DFT results

1. BaPdO$_{3}$ in P6$_{3}$mc: hybrid DFT (HSE06) theoretical band gap 3.48 eV
2. Cd$_{3}$Mg$_{3}$S$_{4}$Se$_{2}$ in P3m1: N12-SX theoretical band gap 2.91 eV
3. PbLaAuSeTe$_{2}$ in Cmcm: CAM-B3LYP theoretical band gap 3.89 eV
4. Pb$_{2}$TiS$_{3}$Se$_{3}$ in P3m1: HSE06+D3(BJ) theoretical band gap 0.38 eV
5. BaNb2O6 in C2/m: GW (G₀W₀@PBEsol) theoretical band gap 5.42 eV [expt.: BaNb2O6 (C2221): band gap = 3.84 eV (powder, diffuse reflectance)]
6. CaMg2Pd2 in I4/mmm: DFT (PBEsol) theoretical band gap 0.00 eV
7. 1T-TaS$_{2}$ in P$\bar{3}$m1: DFT (r2SCAN) theoretical band gap 0.00 eV
8. ZrTi3Te8 in R-3m, -0.5% uniaxial strain along [1-100]: HSE06+D3(BJ) theoretical band gap 0.00 eV
9. In$_{2}$Ga$_{2}$AsP$_{2}$Sb in P2, at a pressure of 1.5 GPa: HSEsol theoretical band gap 0.59 eV
10. LuCoBN in P4/nmm: hybrid DFT (HSE06) theoretical band gap 0.00 eV
11. Cs$_{2}$CdSnI$_{6}$ in Fm$\bar{3}$m: PBEsol+D3 theoretical band gap 0.39 eV
12. YAgSe$_{2}$ in Pmm2: DFT (r2SCAN) theoretical band gap 0.00 eV